First-principles data

Compound & Symmetry & experiment & Method & Calculated band gap [eV] \\
\hline
SrPt & Fm$\bar{3}$m & - & HSE06 hybrid DFT & 0.41 \\
ScGa$_{2}$O$_{2}$ & R$\bar{3}$m & - & r2SCAN meta-GGA & 0.00 \\
CsRb$_{2}$VSe$_{3}$S & Cmc2$_{1}$ & - & G0W0 with spin-orbit coupling & 2.92 \\
ScIrTe & F-43m & - & HSE06 hybrid DFT & 0.12 \\
gallium(III) oxide & P$\bar{3}$m1 & Ga2O3 (beta, monoclinic, C2/m): band gap = 4.6 eV (powder, 300 K, diffuse reflectance) & DD-r2SCANH with spin-orbit coupling & 3.63 \\
MgMoS$_{4}$ & C2/m & - & HSE06 hybrid DFT & 1.59 \\
Cu8Cd15BeIn8S32 & P-4 & - & r2SCANh & 1.40 \\
CoAl3O6 & Ia-3 & - & HSE06 hybrid DFT & 4.34 \\